| Crystal | Space group | Method | Mean atomic volume [Å³/atom] | experiment |
|---|---|---|---|---|
| Rb2Mo2O7 | Ama2 | r²SCAN | 17.9 | volume = 17.76 Å³/atom (293 K, diffraction) |
| La4 Te5 Y1 | I4/mmm, #139 | r²SCAN+rVV10 | 32.8 | - |
| In7 La3 Ni2 | Cmmm, #65 | r²SCAN | 24.9 | - |
| YSc2Ga | Cmcm | r²SCAN | 24.2 | - |